Formula; Space group; Case; experiment; Functional; Result
RbCuMnSe2; I-4m2; -; -; r²SCAN+rVV10; "largest atomic moment 4.08 μB; magnetisation 0.00 T; lead of parallel spins over the best other order -133 meV per magnetic atom"
L12 Ni3Ge; Pm-3m; -; -; DFT-PBEsol; mean energy of a set of vacancies 1.55 eV
KNbS2; P6_3/mmc; -; -; DFT-HSE06; "calculated least direct gap 1.60 eV; calculated band gap with spin-orbit coupling 1.28 eV"
CsNaTe; P4/nmm; -; -; HSE06+D3; "calculated least direct gap 3.22 eV; calculated band gap with spin-orbit coupling 2.82 eV; density 4.22 g/cm³; energy above competing phases -51 meV/atom"
Eu2CuH6; I4/mmm; -; -; DFT-r2SCAN; net magnetic moment 0.0 μB per atom
Ca13Ir2; P-1; -; -; DFT-r2SCAN; net magnetic moment 0.0 μB per atom
rock-salt germanium selenide; Fm-3m; -; "GeSe (Pnma): smallest direct gap 1.15 eV (single crystal, room-temperature absorption); GeSe (orthorhombic, Pnma): density 5.529 g/cm³"; r²SCANh; "calculated least direct gap 0.17 eV; density 5.67 g/cm³; energy above competing phases 137 meV/atom"
KNbO3; Fd-3m; -; -; DFT-r2SCAN; "electron self-trapping energy 0.21 eV; depth of the self-trapped electron's level 0.78 eV; depth of the level of an electron self-trapped on Nb 0.78 eV"
GaOF; Cmmm; -; -; DFT-HSE06; volume 11 Å³ per atom
HfTiN; Cmmm; (100) surface; -; RPBE; adsorption energy of CO by RPBE -2.087 eV
CaCu5-type lanthanum pentanickel; -; -; -; r²SCAN+rVV10; "largest atomic moment 0.49 μB; magnetisation 0.25 T; size of the spin polarisation at Fermi level 56 %; lead of parallel spins over the best other order 24 meV per magnetic atom"
BiGe2Te4; C2/m; -; -; r²SCAN+rVV10; bulk modulus 40 GPa
(20-1) As2Se2S surface; C2/m; -; -; r²SCAN+rVV10; surface energy 0.3 J/m²
ordered Mg0.75Hg0.25Te; I-42m; neutral Vac_Te; -; r²SCAN+rVV10; change of the net moment by a vacancy 0.00 μB
Cu2MnTe2; F-43m; -; -; DFT-r2SCAN; "density 6.70 g/cm³; energy above competing phases 37 meV/atom; cohesive energy 3.36 eV/atom"
(116) WRu2 surface; I4_1/amd; -; -; RPBE; "adsorption energy of H by RPBE -0.56 eV; adsorption energy of CO by RPBE -1.63 eV; adsorption energy of H less that of CO by RPBE 1.06 eV"